Computed values

Q: What does DFT (PBEsol) give for PbSi$_{7}$C$_{3}$Ge$_{5}$ [R3m, #160]?
A: The N(E) within ~0.4 eV of E$_{F}$ is 0.141 states/eV per atom.

Task: estimate the WC result for TaN [P6$_{3}$/mmc, #194] (under 1.5 GPa).
Answer: N(E) within ~0.2 eV of E$_{F}$ 0.258 states/eV per atom and mean Fermi velocity ⟨v$_{F}$⟩ 4.845 10⁵ m/s

Q: What does DFT (r2SCAN) give for Nb2BiS6 [C2/m] (-1.5% biaxial strain in the (001) plane)?
A: The maximum distance from Nb to its first-shell neighbors is 2.514 Å and the perpendicular strain ε$_{⊥}$ along the (001) normal is 1.305 %.

Q: What does DFT (r2SCAN) give for CuAuLi$_{8}$ [I4$_{1}$/a, #88] ((001) in-plane biaxial strain of +1%)?
A: The lattice parameter along the a axis is 8.889 Å, the c-axis lattice parameter is 8.151 Å, the density is 3.259 g/cm3, the average nearest-neighbour interatomic distance is 2.740 Å, the shortest Au nearest-neighbour distance is 2.795 Å and the maximum distance from Au to its first-shell neighbors is 2.807 Å.

Task: estimate the MACE-MPA-0 (machine-learned potential) result for V$_{2}$NiRh [Cmcm, #63] (uniaxial strain ε = +2% along [100]).
Answer: V/N 13 Å3/atom

In experiments on La2SiO5 (P21/c), the optical gap is 4.94 eV (undoped, indirect Tauc plot, diffuse reflectance).
Task: estimate the HSE12s result for La$_{2}$SiO$_{5}$ [C2/c, #15].
Answer: calculated electronic band gap 5.8 eV

Q: What does PET-OMat-S (machine-learned potential) give for Hf2TiPd4P4 [Pm]?
A: The V/N is 16 Å3/atom.

Q: What does rev-vdW-DF2 give for ZrSnS$_{2}$Se$_{2}$ [Cm, #8] ((010) in-plane biaxial strain of +3%)?
A: The calculated electronic band gap is 0.0 eV.

Task: estimate the r2SCAN+D3(BJ)-ATM result for Hf$_{4}$VSSe$_{9}$ [P3m1, #156] (at the lattice parameters of Hf$_{4}$ZrSSe$_{9}$).
Answer: N(E) within ~0.4 eV of E$_{F}$ 0.203 states/eV per atom, spin polarization near E$_{F}$ 70.43 % and maximum local spin moment 1.542 μB

Q: What does rVV10 give for AtIBr$_{2}$ [Cmc2$_{1}$, #36]?
A: The conduction-band effective mass is 0.18 m₀.

Task: estimate the PET-OMat-S (machine-learned potential) result for ScTi$_{4}$Ga$_{5}$ [P4/mmm, #123].
Answer: elastic stiffness constant C$_{44}$ 91.87 GPa, VRH Poisson's ratio 0.275, v$_{L}$ (polycrystal) 5.427 km/s, transverse acoustic velocity v$_{T}$ in polycrystalline form 3.023 km/s and θ$_{D}$ from elastic constants 395.1 K

Task: estimate the DFT (r2SCAN) result for CsGeTaS5 [P-1] (+2.4% biaxial strain in the (001) plane) (remark: doubtful).
Answer: m$_{h}$* (harmonic average over directions) 2.871 m₀

Task: estimate the BEEF-vdW result for SnS$_{2}$ [R$\bar{3}$m, #166].
Answer: V/N 26 Å3/atom

In the lab, unstrained YC2 (I4/mmm) shows a volume of 13.95 Å³/atom (diffraction).
Task: estimate the hybrid DFT (HSE06) result for tetragonal YC$_{2}$ (uniaxial strain ε = +1% along [110]).
Answer: V/N 14 Å3/atom

Task: estimate the r2SCAN+D3(BJ)-ATM result for AgTeS$_{2}$ [Pmn2$_{1}$, #31] (under 3 GPa).
Answer: V/N 22 Å3/atom

Task: estimate the DFT (PBEsol) result for TaIr3 [R-3m].
Answer: N(E) within ~0.4 eV of E$_{F}$ 0.399 states/eV per atom, Voigt–Reuss–Hill shear modulus 214.5 GPa, E$_{Hill}$ 535.7 GPa, relative total energy (Pm$\bar{3}$m phase taken as zero) 4.07 meV per atom, VRH Poisson's ratio 0.249 and v$_{L}$ (polycrystal) 5.465 km/s